In the lab, unstrained BiCdClS2 (Pnma) shows a volume of 23.76 Å³/atom (293 K, diffraction). DFT (PBEsol) gives BiCdClS2 (Pnma) (under biaxial strain of -2% in the (100) plane) a mean atomic volume of 22.9 A^3/atom.